Simulation summary

Sr₂Pd₄As₂SbP (P4mm, #99) by rSCAN -> density of states N(E) averaged over approximately E_F ± 0.2 eV 0.406 states/eV per atom
W₂TeO₉ (Cmmm, #65) by PET-OMAD-S (machine-learned potential) -> volume 15.2 Å³/atom
HfSnO4 (P4/mmm) by LDA (remark: without LO-TO splitting) -> highest-frequency Γ mode without LO–TO splitting 671 cm⁻¹
Ge2SSe (Pm), +3% biaxial strain in the (001) plane, other dimensions held by r2SCAN+rVV10 -> avg. NN distance r_NN 2.472 Å, minimum first-shell coordination distance d_min of S 2.416 Å, longest S–X distance (X = first-shell neighbor) 2.485 Å
AuInSn3 (Cc), -1% uniaxial strain along [001] by LAK -> calculated band gap 0.00 eV
BiSbTe₃, free-standing 2D crystal, biaxially strained in plane by +6% by LDA (remark: without LO-TO splitting) -> highest-frequency Γ mode without LO–TO splitting 146 cm⁻¹
ZnMn3Te4 (P-3m1), on the lattice of CdMn3Te4 by PBE -> calculated band gap 0.00 eV
Li4PdCdAl2 (R3m) by PET-OMAD-S (machine-learned potential) -> volume 15.1 Å³/atom
Mn3Al (I4/mmm) by revPBE -> E_form -0.20 eV/atom
Cu₆InSn (P4/mmm, #123) by LDA (VWN) (remark: doubtful) -> density of states N(E) averaged over approximately E_F ± 0.2 eV 0.328 states/eV per atom
MgCd2SeTe2 (P3m1), -1.6% uniaxial strain along [1-100] by PBEsol -> a-axis lattice constant 4.428 Å, c lattice constant 10.96 Å, mass per unit volume 5.141 g/cm3, avg. NN distance r_NN 2.709 Å, minimum first-shell coordination distance d_min of Se 2.641 Å, longest Se–X distance (X = first-shell neighbor) 2.654 Å
AgGaSeTe (P4mm, #99) by LDA -> volume 21.4 Å³/atom
PbZn₅S₃Se₃ (P3m1, #156) by PBEsol -> calculated minimum direct band gap 1.188 eV
HfZrS₄ (P4/nbm, #125) by PBE (remark: doubtful) -> orientationally averaged effective hole mass (harmonic average) 0.343 m0
Mg₂CdZnO₄ (P4/mmm, #123) by PBEsol -> calculated band gap 0.18 eV
RuSn₂ (I4/mcm, #140), external pressure of 20 GPa by PET-MAD-S 1.6 (machine-learned potential) -> volume 17.2 Å³/atom [lab value: RuSn2 (I4/mcm) at ambient pressure: volume = 19.37 Å³/atom (diffraction)]
SnSi₃C₂Ge₂ (P3m1, #156) by PET-OMat-S (machine-learned potential) (remark: without LO-TO splitting) -> highest-frequency Γ mode without LO–TO splitting 762 cm⁻¹
Mg₃GaAs (Pm3̄m, #221) by PET-MAD-S 1.6 (machine-learned potential) -> E_form 0.04 eV/atom
PbSnTe₂ (R3̄m, #166) by LDA -> arithmetic mean of the Voigt and Reuss shear moduli 31.82 GPa, modulus of elasticity (Hill average) 78.73 GPa, elastic stiffness coefficient c11 90.75 GPa, elastic stiffness coefficient c12 20.47 GPa, elastic stiffness coefficient c13 38.31 GPa
AlPt (R3̄m, #166) by PBE -> mass per unit volume 12.18 g/cm3, avg. NN distance r_NN 2.643 Å, a-axis lattice constant 2.935 Å, c lattice constant 12.18 Å, mean distance between the aluminum site and the 12 closest atoms 2.789 Å [lab value: AlPt (P213): density = 12.8 g/cm³ (X-ray)]
Mg₃Hg₃Zn₂S₈ (C2/m, #12) by MACE-MPA-0+D3(BJ) (machine-learned potential) -> volume 20.1 Å³/atom
ZrNiAl (P6̄2m, #189), under biaxial strain of -1% in the (112̄0) plane by PET-MAD-S 1.6 (machine-learned potential) -> strain energy E_s 2.218 meV per atom, mean biaxial stress (tension positive) -2.232 GPa
RbCuVN₂ (P4̄m2, #115), lattice parameters set to KCuVN₂ values by LDA -> total magnetic moment per atom 0.00 μB/atom
Nb3S4Se2, sheet by PBEsol -> density of states N(E) averaged over approximately E_F ± 0.2 eV 0.779 states/eV per atom